First-principles data

Within PBEsol, Ca4PdS6 [#167] is found to have a mass density of 3.334 g/cm³, an average nearest-neighbor distance ⟨dNN⟩ of 2.559 Å, an a of 10.88 Å, a cell parameter along the c axis of 13.38 Å and an avg. 1NN shell distance (S site) of 2.422 Å.

COSe [R3m] (+1.5% biaxial strain in the (10-10) plane) was studied in rVV10 (remark: without LO-TO splitting), where its highest optical phonon frequency at Γ equals 1913 cm⁻¹.

Within PBEsol, Mo8Sn [#139] is found to have a density of electronic states g(E) within roughly 0.2 eV on either side of the Fermi level of 0.893 states/eV per atom.

Within r2SCAN, TaNbAsP [#8] ([100]–[010] shear strain: +1.5%) is found to have an average nearest-neighbor distance ⟨dNN⟩ of 2.554 Å, a shortest Ta–neighbor distance in the first coordination shell of 2.541 Å and a maximum distance from Ta to its first-shell neighbors of 2.632 Å.

Within PET-OMat-S (machine-learned potential), Y3ScGeBiSe2 [#6] is found to have a bulk modulus of 63 GPa.

Mg3Y4Sn [#166] was studied in WC, where its density of electronic states g(E) within roughly 0.2 eV on either side of the Fermi level equals 0.786 states/eV per atom.

Within r²SCAN+D3(BJ), Nb2Se5 [#59] is found to have a computed electronic band gap of 0.53 eV.

Within LDA, Pd2MnGa [#225] (with the lattice vectors of Co2MnGa) is found to have a density of electronic states g(E) within roughly 0.2 eV on either side of the Fermi level of 0.508 states/eV per atom, an average vF of 5.086 10⁵ m/s, an electron spin polarization in an energy window around EF of -30.85 % and a maximum spin magnetic moment on a single atom of 3.326 μ_B.

Within r2SCAN, SrAl2SnO6 [#123] is found to have an atomic volume of 10.2 Å³/atom.

Within MACE-MPA-0 (machine-learned potential), Tl2BiSbO8 [#71] is found to have a lowest Γ-point phonon frequency excluding acoustic modes (imaginary reported as negative) of 52.91 cm⁻¹.

Within rev-vdW-DF2, Ca2PbBr6 [#162] is found to have an atomic volume of 33.3 Å³/atom.

InGa3Sb3As7 [#160] was studied in HSE06, where its computed electronic band gap equals 0.00 eV.

Cu2ZnSiSSe3 [#8] was studied in HSE06, where its computed minimum direct energy gap equals 1.806 eV and its median optical transition energy equals 6.162 eV.

Within r²SCAN+rVV10, Re3Se2Te4 [#187] is found to have a mass density of 9.022 g/cm³, an average nearest-neighbor distance ⟨dNN⟩ of 2.639 Å, an a of 3.553 Å, a cell parameter along the c axis of 20.66 Å and a Re-site bond length averaged over the 6 nearest neighbours of 2.639 Å.

Ba2AlBi5 [#107] was studied in r2SCAN, where its elastic modulus C33 equals 31.74 GPa, its elastic modulus C44 equals 16.91 GPa, its ν (Hill average) equals 0.333, its longitudinal sound velocity vl (polycrystalline) equals 2.323 km/s, its transverse sound velocity vt of the polycrystalline aggregate equals 1.162 km/s and its Debye characteristic temperature from elastic data equals 119.4 K.

L10 NiFe [P4/mmm] (+3% uniaxial strain along [100]) was studied in PBEsol (remark: not the ground state), where its atomic volume equals 10.8 Å³/atom. Experiment gives unstrained NiFe (P4/mmm) a volume of 11.49 Å³/atom (diffraction).

Within PBEsol, ZrGeO4 [#65] is found to have an enthalpy of formation of -2.56 eV atom⁻¹.

LaRhIn4Si2 [#123] was studied in HSE06 (remark: without LO-TO splitting), where its highest optical phonon frequency at Γ equals 485 cm⁻¹.

Within r2SCAN, GaInPAs [#25] is found to have an enthalpy of formation of -0.40 eV atom⁻¹.

Y2Au2ZnHg2 [#2] (P-1 ordered phase, 25% dissimilar pairs) was studied in HSE06 (remark: doubtful: it includes the strain energy of another functional's geometry), where its enthalpy of formation equals -0.58 eV atom⁻¹.

MgAl2B6 [#191] was studied in SG4, where its enthalpy of formation equals -0.14 eV atom⁻¹.

Within HSE06, Mn4Co8ZnIn3 [Pm-3m] is found to have a computed electronic band gap of 0.00 eV.

Within PBEsol, Nb4Al3 [#139] is found to have an atomic volume of 17.1 Å³/atom.

Ir7Ni2 [#162] was studied in WC, where its density of electronic states g(E) within roughly 0.2 eV on either side of the Fermi level equals 1.230 states/eV per atom.

Within rMGGAC, CuGa2Te4 [P-42m] is found to have a density of electronic states g(E) within roughly 0.2 eV on either side of the Fermi level of 0.533 states/eV per atom.

Within LDA (VWN), Tm2O2Se [#164] (with the lattice vectors of Tm2O2S) is found to have a density of electronic states g(E) within roughly 0.2 eV on either side of the Fermi level of 4.081 states/eV per atom, an electron spin polarization in an energy window around EF of -96.52 % and a maximum spin magnetic moment on a single atom of 1.723 μ_B.

KIrS2 [R-3m] was studied in LDA (VWN), where its electron effective mass equals 0.37 m_0.

Within LDA, orthorhombic GeS ([100]–[010] shear strain: +5.4%) is found to have a computed electronic band gap of 0.93 eV. Experiment gives unstrained GeS (Pnma) a band gap of 1.8 eV (300 K).

MnCo3 [#123] was studied in LDA, where its net magnetization equals 1.81 μB per atom. Experiment gives Co0.75Mn0.25 (alloy, Fm-3m) a saturation moment per atom of 0.5 μB (magnetisation).

C16H22N2O4S [#1] was studied in rVV10, where its a equals 5.115 Å, its length of lattice vector b equals 5.748 Å, its cell parameter along the c axis equals 15.20 Å, its mass density equals 1.354 g/cm³, its average nearest-neighbor distance ⟨dNN⟩ equals 1.155 Å and its shortest H–neighbor distance in the first coordination shell equals 1.025 Å. Experimentally, it has a = 5.207, b = 5.876, c = 15.339 Å (single crystal, 173 K, single-crystal X-ray diffraction, on the paper's own axes).

Within PBEsol, CdZnS2 [#115] (under biaxial strain of +1.6% in the (110) plane, other dimensions fixed) (remark: doubtful) is found to have a static k value of 10.1.

Within HSE06+D3(BJ), AuS2TaO7 [Cmcm] is found to have a computed minimum direct energy gap of 2.932 eV and a median optical transition energy of 9.079 eV.